DFT results

DD-PBE0 run on NaHCl2 in Pnnm finished: calculated minimum direct band gap = 8.826 eV
r²SCAN+D3(BJ) run on Ti3AlC2 in P63/mmc, -2% biaxial strain in the (11-20) plane finished: N(E) within ~0.4 eV of E_F = 0.284 states/eV per atom, strain-induced change in total energy = 13.03 meV per atom, mean in-plane normal stress in the tension-positive convention = -8.625 GPa
HSE06 run on Sr2OTe in P4/nmm, at 2 GPa finished: volumetric change = -3.901 %
LDA run on Ta2GaC MAX phase in P63/mmc finished: N(E) within ~0.2 eV of E_F = 0.390 states/eV per atom
r²SCAN run on Cd3MgS2Se2 in Cmmm, +0.5% uniaxial strain along [010] (remark: doubtful: the gap is so narrow that the bands may be crossed or inverted) finished: calculated minimum direct band gap = 0.148 eV
PBEsol run on Heusler NbCo2Al in Fm-3m finished: magnetization M = 0.50 μB per atom [experiment: saturation moment per atom 0.3375 μB]
HSE06 run on Ti2Co2Pd2GaAl in P-4m2, on the lattice of Mn2Co2Pd2GaAl finished: magnetization M = 0.49 μB per atom
r²SCAN run on Zn3SSeTe in Imm2 finished: a-axis length = 4.061 Å, lattice parameter b = 4.062 Å, lattice parameter c = 17.05 Å, density ρ = 5.134 g/cm3, average nearest-neighbor distance = 2.445 Å, minimum first-shell coordination distance d_min of Se = 2.461 Å
MS-PBEl run on Cu2Bi in P63/mmc finished: N(E) within ~0.2 eV of E_F = 0.370 states/eV per atom
HSE06 run on Mg2TaN3 in C2/c, -0.75% uniaxial strain along [010] finished: calculated band gap E_g = 2.66 eV
PBEsol run on Nd2Ru2Al in Immm, at 5 GPa finished: magnetization M = 1.24 μB per atom
EAM (force field) run on AlMo3 in Fm-3m finished: V/N = 16.3 Å3/atom
PBEsol run on Au2In4Sn in I4mm, -1.2% uniaxial strain along [001] finished: V/N = 22.6 Å3/atom
TASK run on Al6Se5S in P3m1, at 1 GPa finished: hole effective mass m_h* harmonically averaged over directions = 0.596 m_0
PBEsol+DMFT run on PdAu3Sn6 in P3m1, -2.4% biaxial strain in the (0001) plane finished: highest long-lived on-site d-electron moment in the paramagnetic (PM) phase = 0.019 Bohr magnetons, largest unscreened (instantaneous) d-shell local moment = 0.699 Bohr magnetons, quasiparticle mass enhancement 1/Z = 1.002
HSE03 run on LaTaN2O in Fmmm finished: calculated band gap E_g = 1.41 eV [experiment: LaTaN2O (perovskite): optical gap 2.0 eV (powder, 298 K, diffuse reflectance onset)]